First-principles data

compound, space group, case, functional, remark, result, experiment
BeAs2, "P2_1/c, monoclinic", -, GW (G0W0 from r2SCAN), -, theoretical widest DOS gap near the Fermi level EF 1.281 eV; theoretical energy separation between the highest filled and lowest empty states 1.281 eV, -
HfAuAl, F-43m, "Ga substituting for Al, 1 in 16", M06-HF, -, theoretical widest DOS gap near the Fermi level EF 5.237 eV; theoretical energy separation between the highest filled and lowest empty states 5.237 eV, -
delafossite AgInO2, R-3m, -, TASK, -, theoretical widest DOS gap near the Fermi level EF 1.399 eV; theoretical energy separation between the highest filled and lowest empty states 1.399 eV, band gap 2.0 eV
silicon, "P2_1/m, monoclinic", "Al_Si defect (site 7 of 9), 1 out of 36", HSE06, -, theoretical widest DOS gap near the Fermi level EF 0.905 eV; theoretical energy separation between the highest filled and lowest empty states 0.000 eV, "undoped Si (diamond cubic, Fd-3m): band gap 1.1 eV"
Ca2Br3Cl, "Pm, monoclinic", "Cu_Ca defect (next to 5 Br and 1 Cl), 1 out of 8", PBEsol, -, theoretical widest DOS gap near the Fermi level EF 3.358 eV; theoretical energy separation between the highest filled and lowest empty states 0.179 eV, -
strontium fluoroberyllate, "P2_1/c, monoclinic", "Cu_Be defect, 1 out of 8", HSE06, -, theoretical widest DOS gap near the Fermi level EF 4.808 eV; theoretical energy separation between the highest filled and lowest empty states 4.808 eV; total magnetic moment per cell 1 Bohr magnetons; largest single-site spin moment (m_max) 0.824 Bohr magnetons, -
MgLa2TiO6, "C2/m, monoclinic", -, DD-r2SCANH, -, theoretical widest DOS gap near the Fermi level EF 5.638 eV; theoretical energy separation between the highest filled and lowest empty states 5.638 eV, -
lead diselenide, "Pa-3, cubic", "Te_Se defect, 1 out of 16", HISS, -, theoretical widest DOS gap near the Fermi level EF 1.148 eV; theoretical energy separation between the highest filled and lowest empty states 1.148 eV, -
ilmenite CdSnO3, R-3, "Rh substituting for Cd, 1 in 8", PBEsol, -, theoretical widest DOS gap near the Fermi level EF 0.971 eV; theoretical energy separation between the highest filled and lowest empty states 0.000 eV, "undoped CdSnO3 (ilmenite, R-3): band gap 3.07 eV"
ZrSe2Br2, "P-1, triclinic", -, DD-r2SCANH, -, theoretical widest DOS gap near the Fermi level EF 2.554 eV; theoretical energy separation between the highest filled and lowest empty states 2.554 eV, -
KLiCd3O4, "Cm, monoclinic", -, LDA, -, theoretical widest DOS gap near the Fermi level EF 0.685 eV; theoretical energy separation between the highest filled and lowest empty states 0.685 eV, -
SnSi7Ge8, "Amm2, orthorhombic", "Sn_Si (q = 0) defect (site 2 of 4), 32 atoms/cell", HSE06, -, theoretical widest DOS gap near the Fermi level EF 0.935 eV; theoretical energy separation between the highest filled and lowest empty states 0.935 eV, -
InAl4As3Sb2, "C2, monoclinic", -, PBEsol, -, theoretical widest DOS gap near the Fermi level EF 1.123 eV; theoretical energy separation between the highest filled and lowest empty states 1.123 eV, -
LaAlGeO5, "C2/c, monoclinic", "V_Al (q = 0) defect, 48 atoms/cell", HSE06, -, theoretical widest DOS gap near the Fermi level EF 2.389 eV; theoretical energy separation between the highest filled and lowest empty states 0.276 eV; total magnetic moment per cell 3 Bohr magnetons; largest single-site spin moment (m_max) 0.693 Bohr magnetons, -
β-bismuth niobate, -, "Cu_Bi defect (7-fold site), 1 out of 4", HSE06, -, theoretical widest DOS gap near the Fermi level EF 2.110 eV; theoretical energy separation between the highest filled and lowest empty states 2.110 eV, "undoped BiNbO4 (P-1): band gap 3.36 eV (powder, diffuse reflectance)"
Cd8SSeTe6, "R3m, rhombohedral", "S_Te (q = 0) defect (site 4 of 6), 48 atoms/cell", HSE06, -, theoretical widest DOS gap near the Fermi level EF 1.077 eV; theoretical energy separation between the highest filled and lowest empty states 1.077 eV, -
SrHfO3, Cmcm, "Na substituting for Sr (4-fold site), 12.5% Na", PBEsol, -, theoretical widest DOS gap near the Fermi level EF 4.051 eV; theoretical energy separation between the highest filled and lowest empty states 0.000 eV, "undoped SrHfO3 (cubic perovskite, Pm-3m): band gap 6.1 eV"
K2CaHfSe4, "P2/m, monoclinic", -, DD-PBE0, -, theoretical widest DOS gap near the Fermi level EF 1.892 eV; theoretical energy separation between the highest filled and lowest empty states 1.892 eV, -
Cs3Cl2Br, "P-3m1, trigonal", -, DD-RSH-CAM, -, theoretical widest DOS gap near the Fermi level EF 7.950 eV; theoretical energy separation between the highest filled and lowest empty states 7.950 eV, -
K2SrCd2O4, "C2/m, monoclinic", -, B1WC, -, theoretical widest DOS gap near the Fermi level EF 2.685 eV; theoretical energy separation between the highest filled and lowest empty states 2.685 eV, -
Ga2Al5P4As3, "P1, triclinic", -, LDA, -, theoretical widest DOS gap near the Fermi level EF 1.401 eV; theoretical energy separation between the highest filled and lowest empty states 1.401 eV, -
BaRhBiO6, "P312, trigonal", -, HSE06, doubtful, theoretical widest DOS gap near the Fermi level EF 1.200 eV, -
InGa5P6, "P-4m2, tetragonal", "Ga_P (q = 0) defect (site 2 of 3), 24 atoms/cell", HSE06, doubtful, theoretical widest DOS gap near the Fermi level EF 0.458 eV, -
In3Al2Sb5, "Cm, monoclinic", "In_Al (q = 0) defect (site 1 of 2), 30 atoms/cell", HSE06, -, theoretical widest DOS gap near the Fermi level EF 0.889 eV; theoretical energy separation between the highest filled and lowest empty states 0.889 eV, -